First-principles data

crystal	space group	system	method	remark	result	experiment
hexagonal K5SeCl3	P-62m	-	DFT-LDA	-	theoretical density 1.764 g/cm^3; ⟨dNN⟩ 2.962 Å; cell parameter a 9.777 Å; average Se-site bond length (6 nearest neighbors) 3.090 Å	-
trigonal Ga3InN3As	P3m1	uniaxial strain ε = +2.4% along [0001]	DFT-LDA	-	D(E) averaged from about 0.2 eV below to about 0.2 eV above EF 0.117 states/eV per atom; E_strained − E_unstrained 4.666 meV per atom; uniaxial stress (tension positive) 4.648 GPa	-
FeNiF4	Cmmm	-	SevenNet-0 (machine-learned potential)	without LO-TO splitting	maximum zone-center phonon frequency (no LO-TO splitting) 488 cm^-1	-
Fe2TeO6	P42/mnm	spins ferromagnetic	GGA-PBEsol	-	E_form -1.20 eV/atom	-
tetragonal ordered Sn0.25Si0.25Ge0.5	P-4m2	-	GGA-PBEsol	-	atomic volume 24.6 Å3/atom	-
wurtzite BeSe	P63mc	-	GGA-PBEsol	-	cell parameter a 3.619 Å; c lattice constant 5.971 Å; theoretical density 4.314 g/cm^3; ⟨dNN⟩ 2.221 Å; distance from beryllium to the closest atom in its first coordination shell 2.221 Å; first-shell Be bond distance (max.) 2.231 Å	BeSe (sphalerite, F-43m): density 4.315 g/cm³
Hf3C2N	C2/m	+1.5% biaxial strain in the (010) plane	GGA-PBEsol	-	atomic volume 12.2 Å3/atom	-
perovskite KMgF3	Pm-3m	-	PET-OMat-S (machine-learned potential)	-	atomic volume 13.3 Å3/atom	volume 12.70 Å³/atom (diffraction)
tetragonal ordered In0.75Ga0.25Se	I-42m	-	PET-OMAD-S (machine-learned potential)	-	E_form -0.44 eV/atom	-
LiCuSi	P-62m	-	SevenNet-0 (machine-learned potential)	-	E_form -0.14 eV/atom	-
hexagonal Fe4TaY	P-6m2	ferromagnetic	r²SCAN	-	magnetic moment per atom 1.25 μB/atom	-
B2 PtHf	-	-	DFT-LDA	-	theoretical bandgap energy 0.00 eV	-
La2MnTiO6	Fm-3m	-	r²SCAN	-	maximum spin magnetic moment on a single atom 3.926 μB	-
tetragonal Al2RhRu	P4/mmm	uniaxial strain ε = +2% along [110]	PW91	-	D(E) averaged from about 0.2 eV below to about 0.2 eV above EF 0.449 states/eV per atom; Fermi velocity averaged over the Fermi surface 4.992 10⁵ m/s	-
trigonal ReMo2ZrS8	P3m1	under biaxial strain of +2.4% in the (0001) plane	PBE+D3(BJ)	doubtful	D(E) averaged from about 0.4 eV below to about 0.4 eV above EF 0.276 states/eV per atom	-
trigonal Mn2PBr	P3m1	-	GGA-PBEsol	not the ground state	theoretical density 4.807 g/cm^3; ⟨dNN⟩ 2.320 Å; cell parameter a 3.415 Å; c lattice constant 7.549 Å; average Br-site bond length (4 nearest neighbors) 2.576 Å	-
rhombohedral V2Ti3CN4	R3m	-	GGA-PBE	-	D(E) averaged from about 0.2 eV below to about 0.2 eV above EF 0.485 states/eV per atom	-
hexagonal ordered W0.5Mo0.5S2	P-6m2	under biaxial strain of +3% in the (0001) plane	GLLB-SC	-	theoretical bandgap energy 0.61 eV	unstrained W0.5Mo0.5S2 (alloy, P63/mmc): band gap 1.4 eV (photoluminescence at ambient conditions)
Ni3Cu3Sn2	Pmm2	+1.2% biaxial strain in the (001) plane	DFT-LDA	-	cell parameter a 4.245 Å; cell parameter along the b axis 5.357 Å; c lattice constant 4.488 Å; theoretical density 9.829 g/cm^3; ⟨dNN⟩ 2.539 Å; distance from nickel to the closest atom in its first coordination shell 2.551 Å	-
hexagonal GaN	P63/mmc	-	DFT-LDA	-	static k value 47.8	GaN (P63mc): static permittivity 9.3
monoclinic ordered YSc0.5In0.5N2	P2/m	under biaxial strain of -1.5% in the (010) plane	revPBE	-	theoretical lowest direct band-gap energy E_dir 0.750 eV	-
tetragonal GeInSbSe4	I-4m2	-	PET-OMat-S (machine-learned potential)	-	atomic volume 26.4 Å3/atom	-
monoclinic GeSi2N4	P21/m	under biaxial strain of +2% in the (001) plane	DFT-LDA	-	theoretical lowest direct band-gap energy E_dir 3.417 eV	-
tetragonal VTaO5	I4mm	under 4 GPa pressure	GGA-PBE	-	atomic volume 16.7 Å3/atom	VTaO5 (Pnma) at ambient pressure: volume 16.19 Å³/atom (diffraction)
half-Heusler ZnLiAs	F-43m	-	PBEsol+D3	-	polycrystalline Poisson's ratio ν (Hill average) 0.214; polycrystalline longitudinal elastic wave velocity vl 4.961 km/s; polycrystalline transverse sound velocity 2.992 km/s; Debye temperature from elastic constants 386.0 K	-
BeSiN2	P-6m2	-	GGA-PBE	-	E_form -0.23 eV/atom	-
trigonal GeSi2C3	P3m1	-	r2SCAN+D3(BJ)	-	E_form -0.13 eV/atom	-
ε-InSe	P-6m2	-	optB88-vdW	-	bulk modulus 26 GPa	InSe (3-layer polytype, R3m): bulk modulus 35 GPa (ultrasonic measurement)
rhombohedral ordered AgTa0.5Nb0.5O3	R3	-	GGA-PBE	-	theoretical density 7.767 g/cm^3; ⟨dNN⟩ 2.033 Å; cell parameter a 5.570 Å; c lattice constant 13.98 Å; average Ag-site bond length (6 nearest neighbors) 2.609 Å	-
Pb2BiVO6	Amm2	-	SCAN	doubtful: it includes the strain energy of another functional's geometry	E_form -1.73 eV/atom	-
rocksalt CaTe	Fm-3m	uniaxial strain ε = +2% along [001]	WC	-	atomic volume 31.7 Å3/atom	unstrained CaTe (Fm-3m): volume 31.93 Å³/atom (diffraction)
NbMo	Cmmm	-	DFT-LDA	-	wavenumber of the lowest-lying optical phonon at the Brillouin zone centre (negative if imaginary) 197.9 cm^-1	-